When B2S3 (space group Cmc21) ([100] axis strained uniaxially by +0.5%) is calculated with r2SCAN+D3(BJ), the theoretical smallest direct gap is 2.355 eV.
When La6MoO12 (space group R-3) ((10-10) biaxial strain, ε∥ = +1.5%, ε⊥ = 0) is calculated with HSE06, the theoretical smallest direct gap is 3.787 eV.
We ran r²SCAN on CuPS3 (space group P42/mnm) (+3.6% uniaxial strain along [001], other dimensions held) and found that its theoretical smallest direct gap is 1.486 eV. In the lab, unstrained CuPS3 (P42/mnm) shows a band gap of 2.2 eV (298 K, UV-vis diffuse reflectance).
We ran B3PW91 on In3AlSb3As (space group Cm) (-1% uniaxial strain along [100]) and found that its theoretical smallest direct gap is 0.913 eV.
When HfPt2S6 (space group R-3) is calculated with DD-RSH-CAM, the theoretical smallest direct gap is 2.371 eV.
When stishovite (SiO2) ([100] axis strained by -3%, remaining dimensions unchanged) is calculated with HSE06, the theoretical smallest direct gap is 8.143 eV. When unstrained SiO2 (P42/mnm) is measured, the optical gap is 8.75 eV (single crystal, 290 K, optical absorption threshold).
When SrCo2P2 (space group P3221) is calculated with PBEsol+U, the theoretical smallest direct gap is 0.481 eV.
When BiGaF6 (space group R-3) (+0.5% (11-20) biaxial strain) is calculated with GLLB-SC, the theoretical smallest direct gap is 7.910 eV.
We ran HSE06 on CaMg2CdO4 (space group Cmmm) (+1.5% (001) biaxial strain) and found that its theoretical smallest direct gap is 4.295 eV.
We ran HSE12 on ordered Cd0.6Hg0.4Se (space group I-4m2) ([100] axis strained by +2%, remaining dimensions unchanged) and found that its theoretical smallest direct gap is 0.919 eV, its energy relative to the unstrained cell is 2.840 meV/atom and its uniaxial stress, positive in tension is 1.556 GPa.
When NaCdClBr2 (space group P21/m) is calculated with ωB97X, the theoretical smallest direct gap is 9.080 eV.
When orthorhombic CaGeO3 perovskite (-0.75% (100) biaxial strain) is calculated with HSE06, the theoretical smallest direct gap is 4.147 eV.